DFT results

PdCd [Pnma, #62] by HSE06 => electronic density of states near the Fermi level (within about 0.2 eV) 0.340 states/eV per atom
La4O [Pm-3m], -2.4% biaxial strain in the (110) plane, other dimensions held by HSE06 => electronic density of states near the Fermi level (within about 0.2 eV) 0.935 states/eV per atom, energy relative to the unstrained structure 11.96 meV per atom, mean in-plane stress (negative in compression) -2.925 GPa
Sc2PdAu [Fm-3m, #225] by TM => electronic density of states near the Fermi level (within about 0.2 eV) 0.759 states/eV per atom, Fermi velocity averaged over the Fermi surface 5.358 10⁵ m/s
ScLaPt2Al2 [P-3m1], at 4 GPa by BLYP => electronic density of states near the Fermi level (within about 0.2 eV) 0.741 states/eV per atom
Hf2Al [P6_3/mmc, #194], in the Nb2Al lattice by PBEsol => electronic density of states near the Fermi level (within about 0.2 eV) 0.758 states/eV per atom, Drude plasma energy ħω_p averaged over directions 4.542 eV, ω_p (basal plane) 4.080 eV, Drude plasma energy ħω_p along the c axis 5.349 eV, directionally averaged resistivity–mean free path product 10.34 10⁻¹⁶ Ω m², (ρλ)_ab 12.63 10⁻¹⁶ Ω m²
ScZr4Mg [Cmmm, #65] by PBEsol => electronic density of states near the Fermi level (within about 0.2 eV) 1.298 states/eV per atom
Sn2CuIn [P4/mmm, #123] by OFR2 => electronic density of states near the Fermi level (within about 0.2 eV) 0.426 states/eV per atom, Fermi velocity averaged over the Fermi surface 10.78 10⁵ m/s
RhCu3 [Pmmm, #47] by PBEsol => electronic density of states near the Fermi level (within about 0.2 eV) 0.895 states/eV per atom, Fermi velocity averaged over the Fermi surface 3.279 10⁵ m/s, polycrystalline shear modulus in the Voigt-Reuss-Hill approximation 57.50 GPa, E_Hill 156.9 GPa, Drude plasma energy ħω_p averaged over directions 5.811 eV, directionally averaged resistivity–mean free path product 6.851 10⁻¹⁶ Ω m²
Ti4N2AsSb [P-6m2] by HSE06 => electronic density of states near the Fermi level (within about 0.2 eV) 0.343 states/eV per atom
HfNiP [P-6m2, #187], (0001) in-plane biaxial strain of +2.4% by rev-vdW-DF2 => electronic density of states near the Fermi level (within about 0.2 eV) 0.571 states/eV per atom, Fermi velocity averaged over the Fermi surface 4.121 10⁵ m/s, energy relative to the unstrained structure 18.33 meV per atom, mean in-plane stress (negative in compression) 8.568 GPa
Ag2Sb [Fm-3m] by PBEsol => electronic density of states near the Fermi level (within about 0.2 eV) 0.372 states/eV per atom, Fermi velocity averaged over the Fermi surface 9.321 10⁵ m/s
Ta2WIr [Fm-3m] by OFR2 (remark: doubtful) => electronic density of states near the Fermi level (within about 0.2 eV) 0.673 states/eV per atom, Fermi velocity averaged over the Fermi surface 4.383 10⁵ m/s
stannite Cu2MnSnS4 [I-42m] by BEEF-vdW => electronic density of states near the Fermi level (within about 0.2 eV) 0.081 states/eV per atom, degree of spin polarisation around E_F 45.10 %, largest atomic spin magnetic moment 4.209 Bohr magnetons; vs experimental value: ordered moment = 4.28 μB (single crystal, for Mn, 2 K, single-crystal neutron diffraction)
MnCo3Ga4 [P4/mmm, #123] by PBEsol => electronic density of states near the Fermi level (within about 0.2 eV) 0.435 states/eV per atom, degree of spin polarisation around E_F 0.34 %, polycrystalline shear modulus in the Voigt-Reuss-Hill approximation 79.64 GPa, E_Hill 208.0 GPa, C11 284.8 GPa, C12 115.2 GPa
La2SrIn [P4/mmm] by HISS+SOC (remark: doubtful) => electronic density of states near the Fermi level (within about 0.2 eV) 1.318 states/eV per atom
Ir2ZnGa [P4/mmm, #123] by HSE06 => electronic density of states near the Fermi level (within about 0.2 eV) 0.183 states/eV per atom, Fermi velocity averaged over the Fermi surface 11.32 10⁵ m/s, polycrystalline shear modulus in the Voigt-Reuss-Hill approximation 113.5 GPa, E_Hill 293.9 GPa, C11 379.2 GPa, C12 173.8 GPa
BaPtAuGe2 [I-4m2, #119] by LDA => electronic density of states near the Fermi level (within about 0.2 eV) 0.588 states/eV per atom
molybdenum diarsenide [C2/m, #12], (001) in-plane biaxial strain of +1.6% by SCAN+rVV10 => electronic density of states near the Fermi level (within about 0.2 eV) 0.371 states/eV per atom
Pt2CoIn [P4/mmm, #123], in the Pt2AuIn lattice by WC => electronic density of states near the Fermi level (within about 0.2 eV) 1.249 states/eV per atom, Fermi velocity averaged over the Fermi surface 1.999 10⁵ m/s, degree of spin polarisation around E_F -79.96 %, largest atomic spin magnetic moment 1.820 Bohr magnetons
Hf2W3 [R-3m] by AM05 => electronic density of states near the Fermi level (within about 0.2 eV) 0.928 states/eV per atom
BaPt4Cd [F-43m, #216], (001) in-plane biaxial strain of +1% by HSE06 => electronic density of states near the Fermi level (within about 0.2 eV) 0.475 states/eV per atom, energy relative to the unstrained structure 1.969 meV per atom, mean in-plane stress (negative in compression) 1.653 GPa
ZrMoRu [I4mm] by PBEsol => electronic density of states near the Fermi level (within about 0.2 eV) 0.965 states/eV per atom, Fermi velocity averaged over the Fermi surface 3.424 10⁵ m/s, polycrystalline shear modulus in the Voigt-Reuss-Hill approximation 62.38 GPa, E_Hill 170.4 GPa, C11 275.1 GPa, C12 223.6 GPa
Ti3AlC2N2 [P3m1, #156] by PBEsol => electronic density of states near the Fermi level (within about 0.2 eV) 0.309 states/eV per atom, polycrystalline shear modulus in the Voigt-Reuss-Hill approximation 82.76 GPa, E_Hill 219.9 GPa, C11 281.8 GPa, C12 217.8 GPa, C13 116.7 GPa
BaAuO2 [P6_3/mmc, #194] by r2SCAN => electronic density of states near the Fermi level (within about 0.2 eV) 1.554 states/eV per atom